First-principles data

Crystal & Symmetry & System & lab value & Method & Remark & Result \\
\hline
(112)-oriented intermetallic DyRhGa$_5$ surface & P4/mmm & - & - & r2SCAN meta-GGA & on (112), next to Dy and Ga & r2SCAN energy of H$_2$O fragments coadsorbed on neighboring sites -1.35 eV \\
lanthanum oxide La$_2$O$_3$ & R$\bar{3}$ & - & La2O3 (Ia-3): volume = 18.62 Å³/atom (diffraction) & r2SCAN meta-GGA & - & volume per atom 18.5 Å3/atom \\
LiSc2Te3 & Immm & - & - & r2SCAN meta-GGA & - & elongation of the equilibrium crystal shape 1.03; Wulff shape flatness 1.037; weighted surface energy of the Wulff shape 0.36 J/m²; formation energy of a 5 nm nanoparticle -1.269 eV atom⁻¹; sphericity of the Wulff shape 0.84 \\
murdochite-type Ni6MnO8 & Fm-3m & - & - & HSE06 hybrid DFT & - & calculated energy band gap 3.40 eV \\
LaGd2Ni9 & R-3m & (11-26) surface & - & r2SCAN meta-GGA & - & electron work function 3.42 eV \\
barium zinc beryllium oxide BaZnBe$_2$O$_4$ & P$\bar{6}$2c & - & - & HSE06 hybrid DFT & - & calculated smallest direct gap 4.37 eV \\
lanthanum vanadium nitride La$_3$V$_2$N$_6$ & I4/mmm & - & - & r2SCAN meta-GGA & - & shear modulus 87 GPa; modulus of elasticity 223 GPa \\
Rh3Pt & I4/mmm & (112) surface & - & r2SCAN meta-GGA & - & electron work function 5.29 eV \\
barium strontium lead oxide BaSrPb$_2$O$_6$ & Pmc2$_1$ & - & - & r2SCAN meta-GGA & - & formation enthalpy -1.92 eV atom⁻¹ \\
titanium tin oxide Ti$_{15}$SnO$_{32}$ & P$\bar{4}$m2 & - & - & r²SCANh & - & density 4.07 g/cc; decomposition energy ΔE$_d$ (compound minus competing phases) 12 meV/atom \\
niobium molybdenum tin silicide Nb$_4$MoSn$_2$Si & I4/mcm & - & - & r2SCAN meta-GGA & - & formation enthalpy -0.32 eV atom⁻¹ \\
Mg$_2$GeO$_4$ & Imma & - & Mg2GeO4 (spinel, Fd-3m): optical gap = 5.1 eV (film, spectroscopic ellipsometry) & HSE06 hybrid DFT & - & calculated smallest direct gap 4.92 eV \\
rhombohedral BaTiO$_3$ & - & - & volume = 12.83 Å³/atom (diffraction) & r2SCAN meta-GGA & - & volume per atom 13.0 Å3/atom \\
SmAgAs2 & Pnma & - & - & r2SCAN meta-GGA & 4f moments left out & net magnetic moment μ 0.00 μ_B/atom \\
thorium iridium boride Th$_2$Ir$_6$B & Fm$\bar{3}$m & (110) surface & - & r2SCAN meta-GGA & - & electron work function 4.06 eV \\
NiAs-type MnSb & P6$_3$/mmc & - & volume = 21.42 Å³/atom (diffraction) & r2SCAN meta-GGA & - & volume per atom 21.6 Å3/atom \\